Q: What does DFT (PBEsol) give for MnBaSb₂ (space group #139) (remark: not the ground state)?
A: The density is 6.303 g/cm³, the mean distance to the nearest neighbour is 2.987 Å, the lattice constant a is 4.412 Å, the lattice constant c is 23.60 Å and the mean distance from the Mn site to its 8 nearest neighbours is 2.888 Å.
In experiments on MnBaSb2 (I4/mmm), a = 4.53, c = 24.34 Å (diffraction).

Task: estimate the DFT (PBE) result for GaSc₆N₇ (space group #71).
Answer: density 4.585 g/cm³, mean distance to the nearest neighbour 2.230 Å, lattice constant a 3.175 Å, lattice constant b 4.513 Å, lattice constant c 22.12 Å and mean distance from the Ga site to its 6 nearest neighbours 2.218 Å

Q: What does DFT (PBE) give for VYO₃ (space group #194)?
A: The density is 4.914 g/cm³, the mean distance to the nearest neighbour is 2.049 Å, the lattice constant a is 3.458 Å, the lattice constant c is 12.26 Å and the mean distance from the V site to its 5 nearest neighbours is 1.996 Å.

Task: estimate the DFT (PBEsol) result for Ga₂Au₂SeTe₃ (space group #42).
Answer: density 8.827 g/cm³, mean distance to the nearest neighbour 2.640 Å, lattice constant a 6.565 Å, lattice constant b 11.72 Å, lattice constant c 9.729 Å and mean distance from the Au site to its 10 nearest neighbours 3.235 Å

Task: estimate the DFT (PBE) result for AlN (space group F-43m).
Answer: density 3.189 g/cm³, mean distance to the nearest neighbour 1.907 Å, lattice constant a 4.403 Å and mean distance from the N site to its 4 nearest neighbours 1.907 Å
Experimentally, it has a = 4.37 Å (zincblende). Experimentally, AlN (wurtzite, P63mc) has a density of 3.26 g/cm³ (300 K).

Q: What does DFT (PBE) give for PbSnZn₆O₂ (space group #225)?
A: The density is 7.415 g/cm³, the mean distance to the nearest neighbour is 2.371 Å, the lattice constant a is 8.759 Å and the mean distance from the Zn site to its 2 nearest neighbours is 2.190 Å.

Q: What does DFT (PBE) give for GeTiO4 (space group F-43m) (-3% biaxial strain in the (001) plane)?
A: The density is 2.245 g/cm³, the mean distance to the nearest neighbour is 1.753 Å, the shortest distance from Ti to its first shell of neighbours is 1.800 Å, the longest distance from Ti to its first shell of neighbours is 1.800 Å and the strain normal to the (001) plane is 4.488 %.

Task: estimate the DFT (PBEsol) result for Zn₂MnLa (space group #123).
Answer: density 7.336 g/cm³, mean distance to the nearest neighbour 2.765 Å, lattice constant a 3.205 Å, lattice constant c 7.153 Å and mean distance from the Zn site to its 13 nearest neighbours 2.980 Å

Q: What does DFT (PBE) give for Al₅Ir (space group #12)?
A: The density is 5.923 g/cm³, the mean distance to the nearest neighbour is 2.659 Å, the lattice constant a is 13.94 Å, the lattice constant b is 2.937 Å, the lattice constant c is 4.762 Å and the β of the conventional cell is 109.7 °.

Task: estimate the DFT (PBEsol) result for Hg₂ScSe₃F (space group #187).
Answer: density 8.425 g/cm³, mean distance to the nearest neighbour 2.647 Å, lattice constant a 3.867 Å, lattice constant c 10.68 Å and mean distance from the Hg site to its 6 nearest neighbours 2.823 Å

Q: What does PBE+D3(BJ) give for ZrWS₄ (space group #187)?
A: The density is 5.786 g/cm³, the mean distance to the nearest neighbour is 2.484 Å, the lattice constant a is 3.329 Å, the lattice constant c is 12.06 Å and the mean distance from the Zr site to its 6 nearest neighbours is 2.521 Å.

Task: estimate the DFT (PBEsol) result for Pb3HgSe4 (space group Pm).
Answer: density 7.195 g/cm³, mean distance to the nearest neighbour 2.821 Å, lattice constant a 6.122 Å, lattice constant b 4.633 Å, lattice constant c 9.260 Å and β of the conventional cell 90.12 °

Q: What does DFT (PBEsol) give for Sr3AlN3 (space group P63/m)?
A: The density is 4.183 g/cm³, the mean distance to the nearest neighbour is 2.142 Å, the lattice constant a is 7.552 Å, the lattice constant c is 5.333 Å and the mean distance from the Al site to its 3 nearest neighbours is 1.853 Å.

Task: estimate the DFT (PBE) result for indium niobate (space group #65).
Answer: density 5.924 g/cm³, mean distance to the nearest neighbour 2.018 Å, lattice constant a 6.813 Å, lattice constant b 7.079 Å, lattice constant c 3.158 Å and mean distance from the Nb site to its 6 nearest neighbours 2.010 Å

Task: estimate the DFT (PBEsol) result for NbVO₄ (space group #119).
Answer: density 4.802 g/cm³, mean distance to the nearest neighbour 1.970 Å, lattice constant a 3.857 Å, lattice constant c 9.662 Å and shortest distance from V to another atom 1.973 Å

Task: estimate the DFT (PBEsol) result for ZrHfSrBaO₆ (space group #216).
Answer: density 6.888 g/cm³ and mean distance to the nearest neighbour 2.238 Å